DFT results

C12H8AgN5O3 (space group C2, #5), under an applied pressure of 4 GPa by MACE-MPA-0+D3(BJ) (machine-learned potential) (remark: doubtful: it relaxed to a cell whose proportions differ from the given one's by over 8%) -> average volume per atom 10 Å³ per atom; vs lab value: C12H8AgN5O3 (C2) at ambient pressure: volume = 11.46 Å³/atom (293 K, diffraction)
TaAu3 (space group P-6m2, #187) by DFT-r2SCAN -> average volume per atom 18 Å³ per atom
MnZrF6 (space group R-3) by mBEEF -> average volume per atom 17 Å³ per atom
indium (In) (space group R-3m, #166) by DFT-r2SCAN -> average volume per atom 33 Å³ per atom; vs lab value: In (I4/mmm): volume = 26.02 Å³/atom (diffraction)
Ti5Ru6 (space group Immm, #71) by DFT-PBEsol -> average volume per atom 15 Å³ per atom
SrPbF6 (space group R-3) by PET-MAD-S 1.6 (machine-learned potential) -> average volume per atom 22 Å³ per atom; vs lab value: SrPbF6 (P42/mmc): volume = 15.20 Å³/atom (diffraction)
CdFeC2O6 (space group R-3, #148), ferromagnetic (0001) planes stacked antiferromagnetically by DFT-r2SCAN -> average volume per atom 11 Å³ per atom
SrHfPb2O6 (space group P4mm, #99) by SevenNet-l3i5 (machine-learned potential) -> average volume per atom 15 Å³ per atom